DFT results

Al2AsP [P-4m2] / GGA-PBEsol / calculated density: 3.065 g/cm³ / average nearest-neighbor distance: 2.400 angstrom / average distance d_avg from As to the 4 nearest atoms: 2.442 angstrom / average distance d_avg from P to the 4 nearest atoms: 2.386 angstrom
SnSiO4 [Cmmm], Al substituting for Sn, 1 in 8 / GGA-PBEsol / lattice parameter a: 6.237 angstrom / lattice parameter b: 6.416 angstrom / unit-cell edge length c: 2.926 angstrom / average of the 6 shortest interatomic distances from the doping site: 1.929 angstrom / lattice volume change on a per-atom basis: -1.681 %
rhombohedral BiSbSeTe₂ [R3m], 2D sheet, 1-layer / RPBE+D3 / formation energy from the elements: -0.16 eV atom⁻¹
zinc-blende SiGe [F-43m], (110) surface, 9.8 Å film, hydrogen-capped / HSE06@PBE / CBM depth below vacuum: 3.18 eV
Si5C3Ge2 [C2], (100) surface, 11.4 Å film / DFT-LDA (remark: doubtful: it includes the strain energy of another functional's geometry) / γ_surf: 1.99 J/m2
periclase (magnesium oxide), (110) face, t_film = 4.5 Å / DFT-LDA / γ_surf: 2.85 J/m2 [observed: MgO (Fm-3m): mean surface energy = 1 J/m² (298 K, in vacuum or inert gas)]
rhombohedral W₂Mo₅(0001) [R3̄m], t_film = 6.3 Å / GGA-PBE (remark: doubtful: it includes the strain energy of another functional's geometry) / γ_surf: 3.14 J/m2
epsilon-indium monoselenide / PBE+D3(BJ) / lattice parameter a: 4.035 angstrom / unit-cell edge length c: 16.61 angstrom [observed: a = 4.005, c = 16.64 Å (X-ray diffraction)]